Calculated properties

With DFT (r2SCAN), we obtain for Ag2O3 (Fdd2, No. 43) (-1% biaxial strain in the (100) plane) a length of lattice vector a of 10.59 Å, a b lattice parameter of 12.79 Å, a unit-cell edge length c of 3.644 Å, a mass density of 7.100 g/cc, a mean NN distance of 1.982 Å and a minimum distance from Ag to its nearest neighbors of 1.962 Å. In the lab, Ag2O3 (Fdd2) shows a = 10.49, b = 12.869, c = 3.664 Å (diffraction, on the paper's own axes). In the lab, unstrained Ag2O3 (Fdd2) shows a density of 7.084 g/cm³. With DFT (PBEsol), we obtain for Fe2Pd3Pt2Ni (Amm2) (-1.5% uniaxial strain along [010]) a length of lattice vector a of 2.686 Å, a b lattice parameter of 5.293 Å, a unit-cell edge length c of 15.12 Å, a mass density of 13.60 g/cc, a mean NN distance of 2.573 Å and a minimum distance from Fe to its nearest neighbors of 2.520 Å.